{"formula": "rhombohedral N1 U1", "sg": "R-3m, no. 166", "xc": "r²SCAN", "K0 [GPa]": 189, "expt.": "N1 U1 (Fm-3m): bulk modulus = 193 GPa"}
{"formula": "trigonal Ge3 Ti4 V1", "sg": "P-31m, no. 162", "xc": "GGA-PBEsol", "average energy of a set of vacancies [eV]": 2.46}
{"formula": "Mg2ZnP2", "sg": "P3m1", "xc": "r²SCAN", "mean atomic volume [A^3/atom]": 18.2}
{"formula": "hexagonal B1 Pt3", "sg": "P6322, no. 182", "xc": "r²SCAN", "mean atomic volume [A^3/atom]": 13.7}
{"formula": "orthorhombic Al10 La1 Pd2", "sg": "Fmmm, no. 69", "case": "H at an interstitial site", "xc": "r²SCAN", "interstitial hydrogen binding energy [eV]": -0.35, "relaxation volume Ω_rel of an interstitial hydrogen atom [Å³]": 1.8, "total magnetic moment of the cell with one extra H atom relative to the pristine cell [Bohr magnetons]": 0.00}
{"formula": "triclinic La17 O36 Sn6 W1(1-20)", "sg": "P1, no. 1", "xc": "r²SCAN", "surface energy γ [J m⁻²]": 0.53}
{"formula": "calcite-type CdCO3", "xc": "r²SCAN", "mean atomic volume [A^3/atom]": 11.5, "expt.": "volume = 11.39 Å³/atom (diffraction)"}
{"formula": "tetragonal Ca1 Ge1 N1", "sg": "P4/nmm, no. 129", "xc": "HSE", "net magnetic moment μ [μB per atom]": 0.00}
{"formula": "Dy2Fe14Al3", "sg": "R-3m", "case": "(11-20) surface", "xc": "r²SCAN", "surface energy γ [J m⁻²]": 1.87}
{"formula": "V2RuGe", "sg": "Ama2", "case": "(110) surface", "xc": "r²SCAN", "vacuum work function [eV]": 4.11}
{"formula": "monoclinic O1 S2 Y2", "sg": "P21/c, no. 14", "xc": "r²SCAN", "mean atomic volume [A^3/atom]": 19.3, "expt.": "volume = 19.20 Å³/atom (293 K, diffraction)"}
{"formula": "NbRhTe5", "sg": "Cmcm", "xc": "r2SCAN+rVV10", "interlayer slip barrier per unit area [meV Å⁻²]": 3.54, "energy barrier for interlayer sliding at the more resistant gap if two exist [meV Å⁻²]": 3.54}